First-principles data

Calculations on Ta₃W (Immm) with DFT (r2SCAN) yield a mean density of states in a window of roughly ±0.2 eV centred on E_F of 0.881 states/eV per atom and a mean Fermi velocity ⟨v_F⟩ of 5.181 10⁵ m/s.

Calculations on Zr₂Ta₂NbNi (C2/m) with DFT (PBEsol) yield a reflectance at 589 nm of 62.88 %, a 589 nm refractive index of 2.997, an optical extinction coefficient at a wavelength of 589 nm of 4.040, a 193 nm refractive index of 1.326 and an optical extinction coefficient at a wavelength of 193 nm of 2.574.

With r2SCAN+rVV10, we obtain for ZrCdAl₂ (P4/mmm) (with the lattice vectors of ZrGaAl₂) a computed electronic band gap of 0.00 eV.

Calculations on Ba₂RuPbS₆ (P4/mmm) (under 3 GPa pressure) with mBEEF yield a mean density of states in a window of roughly ±0.2 eV centred on E_F of 0.365 states/eV per atom and a highest spin moment of any atom of 1.983 μ_B.

Calculations on ZrCu₂Sn (P6₃/mmc) (biaxially strained by -1.2% in the (0001) plane) with DFT (PBEsol) yield an atomic volume of 16.3 Å³/atom.

With DFT (PBEsol), we obtain for LuScNb₂Si₂ (P4mm) a mean density of states in a window of roughly ±0.4 eV centred on E_F of 0.783 states/eV per atom.

Calculations on manganese fluorotitanate (P1̄) with hybrid DFT (HSE06) yield a highest spin moment of any atom of 4.475 μ_B.

Calculations on TaPt₂S₂Se₄ (P3m1) (uniaxially strained by +2% along [112̄0]) with r2SCAN+rVV10 yield a computed electronic band gap of 0.00 eV.

With PET-OMat-S (machine-learned potential), we obtain for Ta₅Mn₄Ni (P4/mmm) a formation energy of -0.24 eV/atom.

Calculations on CdSc2SiO6 (R3) (on the lattice of CdIn2SiO6) with DFT (r2SCAN) yield a m_e* of 0.58 m0.

Calculations on Ti₃C₂As (P6₃/mmc) (-3% biaxial strain parallel to (101̄0), zero out-of-plane strain) with DFT (PBEsol) yield a computed electronic band gap of 0.00 eV.

With DFT (PBEsol), we obtain for TiNb₂Ge (Cmcm) a formation energy of -0.31 eV/atom.

Calculations on LaCoNiGa₅ (C2/c) with SevenNet-0 (machine-learned potential) yield an atomic volume of 17.1 Å³/atom.

With r2SCAN+rVV10, we obtain for SnInO₄ (I4̄m2) (-3.6% biaxial strain parallel to (110), zero out-of-plane strain) a mean density of states in a window of roughly ±0.2 eV centred on E_F of 0.937 states/eV per atom.

With hybrid DFT (HSE06), we obtain for ordered Cd₀.₈Hg₀.₂Se₀.₄Te₀.₆ (R3m) (under uniaxial strain of +3.6% in the [112̄0] direction, other dimensions fixed) a computed electronic band gap of 0.63 eV.

With PET-MAD-S 1.6 (machine-learned potential), we obtain for BaSnS₃ (Cmcm) an atomic volume of 24.9 Å³/atom.

Experiment gives unstrained SiP2O7 (P21/c) a volume of 11.01 Å³/atom (diffraction). Calculations on SiP2O7 (P63/m) (+2% biaxial strain in the (0001) plane) with MACE-MPA-0 (machine-learned potential) yield an atomic volume of 12.4 Å³/atom.

In the lab, GdNi5 (P6/mmm) shows a volume of 13.79 Å³/atom (diffraction). Calculations on GdNi₅ (P6/mmm) with DFT (PBEsol) yield an atomic volume of 13.1 Å³/atom.

With r2SCAN+D3(BJ), we obtain for C₅H₇N₃O₃ (P2₁/c) (under 6 GPa pressure) a unit cell dimension a of 3.487 Å, a length of lattice vector c of 10.47 Å, a theoretical density of 1.963 g cm⁻³, an average nearest-neighbor distance of 1.174 Å, a d_min(H–first shell) of 1.077 Å and a longest center-to-vertex distance in the H coordination polyhedron of 1.085 Å.

With SCAN+rVV10, we obtain for ordered ZrSnS₂.₅Se₁.₅ (P3m1) (under 2 GPa pressure) a computed electronic band gap of 0.77 eV.

Calculations on CrMoN₂ (P4/mmm) with DFT (LDA) yield a mean density of states in a window of roughly ±0.2 eV centred on E_F of 0.757 states/eV per atom, a mean Fermi velocity ⟨v_F⟩ of 3.804 10⁵ m/s, a spin polarisation near the Fermi level of 11.74 % and a highest spin moment of any atom of 1.890 μ_B.

Calculations on Y4GeBiSe2 (Imma) (at 1.5 GPa) with DFT (r2SCAN) yield a longest center-to-vertex distance in the Se coordination polyhedron of 3.049 Å and a relative volume change of -2.067 %.

With SG4, we obtain for Mg₃Au₄Al (I4/mmm) a mean density of states in a window of roughly ±0.2 eV centred on E_F of 0.249 states/eV per atom.

Calculations on AgBC₄P₄ (P4̄3m) with r2SCAN+D4 yield an absorption edge at α = 10 μm⁻¹ of 3.357 eV, a reflectance at 589 nm of 15.29 %, a 589 nm refractive index of 2.284, an optical extinction coefficient at a wavelength of 589 nm of 0.000, a 193 nm refractive index of 0.962 and an optical extinction coefficient at a wavelength of 193 nm of 0.438.